{"formula": "AcBeGeH", "sg": "No. 156", "xc": "DD-RSH-CAM", "calculated widest gap near the Fermi level [eV]": 0.838, "calculated gap between filled and empty levels [eV]": 0.838}
{"formula": "HgCdMg2Se4", "sg": "No. 156", "xc": "HISS", "calculated widest gap near the Fermi level [eV]": 1.735, "calculated gap between filled and empty levels [eV]": 1.735}
{"formula": "ZrI2Cl", "sg": "No. 38", "case": "F on the Cl site, with 25% fluorine", "xc": "HISS", "remark": "doubtful", "calculated widest gap near the Fermi level [eV]": 1.070}
{"formula": "Zn4CsP3", "sg": "No. 123", "case": "Cd on the Zn site, on 1 of 16 sublattice sites", "xc": "GW (G0W0@HSE06)", "calculated widest gap near the Fermi level [eV]": 1.157, "calculated gap between filled and empty levels [eV]": 1.157}
{"formula": "rutile GeO2", "sg": "P42/mnm", "case": "Te substituting for Ge, 12.5% Te", "measured": "undoped GeO2 (rutile, P42/mnm): band gap = 4.6 eV (single crystal, spectroscopic ellipsometry)", "xc": "HSE06", "calculated widest gap near the Fermi level [eV]": 1.684, "calculated gap between filled and empty levels [eV]": 1.684}
{"formula": "Mg2GeO4", "sg": "No. 55", "measured": "Mg2GeO4 (spinel, Fd-3m): optical gap = 5.1 eV (film, spectroscopic ellipsometry)", "xc": "M05", "calculated widest gap near the Fermi level [eV]": 6.577, "calculated gap between filled and empty levels [eV]": 6.577}
{"formula": "TaAgF6", "sg": "No. 132", "case": "Cl on the F site (site 1 of 2), on 1 of 24 sublattice sites", "xc": "r2SCAN", "calculated widest gap near the Fermi level [eV]": 3.412, "calculated gap between filled and empty levels [eV]": 3.412}
{"formula": "PtSn2TiSe8", "sg": "No. 156", "case": "neutral O at an interstitial site, 36-site supercell", "xc": "HSE06", "calculated widest gap near the Fermi level [eV]": 0.385, "calculated gap between filled and empty levels [eV]": 0.385}